[DFT-PBEsol] B2GaInN4 [Amm2], +1.2% [010] uniaxial strain: static dielectric constant = 17
[DFT-r2SCAN] rutile GeO2 [P42/mnm], under +5.4% shear between [001] and [100]: static dielectric constant = 13 [expt.: unstrained GeO2 (P42/mnm): static permittivity = 14.5 (single crystal, in the basal plane, infrared reflectance)]
[DFT-r2SCAN] CsSeTeY [R3m], in the CsAcTeSe lattice: static dielectric constant = 18
[DFT-PBEsol] LiSrBi [P63/mmc] (remark: doubtful): static dielectric constant = 33
[DFT-PBEsol] LaTaO4 [Cmc21], -1.2% biaxial strain in the (010) plane: static dielectric constant = 40 [expt.: unstrained LaTaO4 (monoclinic P21/c): static permittivity = 21.2 (ceramic, 300 K, infrared reflectivity fit)]
[r²SCAN+D3(BJ)] Mg2N4SiSn [I-42m], -3% [100] uniaxial strain: static dielectric constant = 9
[DFT-PBEsol] CdO2SSeZn3 [P1] (remark: doubtful): static dielectric constant = 12
[DFT-r2SCAN] BiLaO2Se [P21/m]: static dielectric constant = 29
[DFT-PBEsol] MgZn4Se5 [I-4m2], -3% biaxial strain in the (001) plane: static dielectric constant = 9
[DFT-r2SCAN] In2STe [Pmn21], under uniaxial strain of +2% in the [001] direction, other dimensions fixed: static dielectric constant = 16
[DFT-PBEsol] HgS2Zn [I-42d] (remark: doubtful): static dielectric constant = 15
[DFT-PBEsol] YScIn2N4 [C2/m], +1.2% biaxial strain in the (001) plane: static dielectric constant = 57
[DFT-r2SCAN] AlNaS2 [C2], in the NaAlSe2 lattice: static dielectric constant = 5
[DFT-r2SCAN] HfSiO4 [I41/amd], +1% biaxial strain in the (001) plane: static dielectric constant = 12 [expt.: unstrained HfSiO4 (I41/amd): static permittivity = 9.71 (powder, LCR meter at 1 MHz)]
[DFT-PBEsol] PbRb2S4Th [P2/m]: static dielectric constant = 16
[DFT-r2SCAN] BaCaTe2 [R3m]: static dielectric constant = 11
[DFT-PBEsol] CsHgRbTe [I-4m2]: static dielectric constant = 15
[DFT-PBEsol] Ba3HfO9SnTi [P3m1]: static dielectric constant = 41
[DFT-r2SCAN] Na2Ga2OSe3 [C2], +1% uniaxial strain along [010]: static dielectric constant = 10
[DFT-PBEsol] Ag3RbTe2 [P-3m1], +1.6% (0001) biaxial strain: static dielectric constant = 8
[r²SCAN+D3(BJ)-ATM] C4CuGaP4 [P-43m]: static dielectric constant = 4
[DFT-PBEsol] La2Sc3In2N7 [R3m], on the lattice of Y2Sc3In2N7 (remark: doubtful): static dielectric constant = 66
[DFT-r2SCAN] Th2N2Se [P-3m1], +2% uniaxial strain along [1-100], other dimensions held: static dielectric constant = 22
[DFT-r2SCAN] AgBC4N4 [P-43m], -3% [001] uniaxial strain: static dielectric constant = 3